{"compound": "Al2 Ru1", "space_group": "Fddd", "system": "substitutional P on the Al site (P_Al), 1 in every 32 substituted", "experiment": "undoped Al2 Ru1 (Fddd): band gap 0.3 eV (polycrystal, 95% dense, Arrhenius fit of resistivity above 500 K)", "method": "r2SCAN meta-GGA", "computed widest gap near the Fermi level [eV]": 0.420, "computed gap between filled and empty levels [eV]": 0.000}
{"compound": "Cu1 O4 Sn3", "system": "substitutional P on the O site (P_O) (next to 4 Sn) in a sheet, 1 in every 16 substituted", "method": "DFT (PBEsol)", "substitution energy [eV]": 5.01}
{"compound": "Ge1 In2 O7 Sn1", "space_group": "Cm", "method": "PBEsol+D3(BJ)", "remark": "doubtful: it includes the strain energy of another functional's geometry", "energy of mixing from In2Ge2O7 and In2Sn2O7 in the C2/m structure [meV/atom]": -7.007}
{"compound": "As3 Ga4 In1 N2", "space_group": "R3m", "system": "(11-20) face, film thickness 7.4 Å", "method": "HSEsol", "ionization energy [eV]": 5.30}